First-principles data

compound; symmetry; case; functional; remark; result; observed
Mg6AuBi2; P-62m; neutral Au-on-Bi antisite, 27-atom cell, from the pure elements; mBEEF; doubtful: it includes the strain energy of another functional's geometry; defect formation energy -0.58 eV; -
TaTi3Si2Ge2; Pmm2; Mo substituting for Ta, 1 in 4; r2SCAN+SOC; -; density of states within about 0.4 eV of the Fermi level 0.523 states/eV per atom; -
TiAl₃; -; (111)-oriented film, approximately 9 Å thick; r2SCAN-L; -; density of states within about 0.2 eV of the Fermi level 0.389 states/eV per atom; -
AgBi3O4Br2; Amm2; Pb substituting for Bi (site 2 of 3), 1 in 9; hybrid DFT (HSE06); -; "lattice constant a 5.582 Å; lattice constant b 5.593 Å; lattice constant c 12.82 Å; mean distance from the doped site to its 4 nearest neighbours 2.406 Å; change in volume per atom 1.812 %"; -
cubic FeGe; Pm3̄m; -; DFT (r2SCAN); doubtful; bulk modulus 209 GPa; FeGe (cubic B20, P213): bulk modulus = 135 GPa (230 K, high-pressure synchrotron powder diffraction)
rhombohedral Ge₂MnSe₄; R3̄m; point defect Ti(Mn), 1-in-4 replacement; DFT (PBEsol); doubtful: it includes the strain energy of another functional's geometry; substitution energy -1.61 eV; -
tetragonal In₃PAsSb; P4̄m2; point defect In(As)⁰, supercell size: 24 atoms; DFT (LDA); -; largest spin moment on one atom 0.000 μB; -
tetragonal Nb₈In (110); I4/mmm; slab thickness = 6.9 Å; rMS-RPBEl; doubtful: it includes the strain energy of another functional's geometry; surface energy 2.58 J/m²; -
L21 Co₂FeSi; -; -; hybrid DFT (HSE06); -; "density of states within about 0.4 eV of the Fermi level 0.113 states/eV per atom; spin polarisation near the Fermi level 99.92 %; largest spin moment on one atom 3.310 μB"; ordered moment = 2.6 μB (L2_1 full Heusler, for Fe, 300 K, XMCD at L2)
trigonal Pt₃Pd₂Zn₄; P3̄m1; point defect v(Zn)⁰ (next to 3 Pd, 4 Pt and 1 Zn), supercell size: 36 atoms; DFT (r2SCAN); -; "mean outward shift of the defect site's first shell of neighbours -0.190 Å; largest shift of a host atom 1.289 Å"; -
La2AgCu3As4; P-4m2; neutral As vacancy (site 3 of 3), 30-atom cell; r2SCAN+D3(BJ)-ATM; -; density of states within about 0.4 eV of the Fermi level 0.268 states/eV per atom; -
rhombohedral CsAcS₂ (112̄0); R3m; slab thickness = 8.8 Å; mBEEF; -; electron affinity 1.52 eV; -
Sc4Rh2CoZn; R-3m; Cu substituting for Rh, 1 in 8; hybrid DFT (HSE06); -; substitution energy 1.75 eV; -
MgCd2ZnO4; C2/m; In substituting for Cd, 1 in 8; hybrid DFT (HSE06); -; substitution energy 0.17 eV; -
YbCeSe3; Cmcm; (100) surface, 4.0 Å film; DFT (PBEsol); -; surface energy 0.57 J/m²; -
orthorhombic Rh₅Ge₂Si; Pbam; -; hybrid DFT (HSE06); -; density of states within about 0.4 eV of the Fermi level 0.379 states/eV per atom; -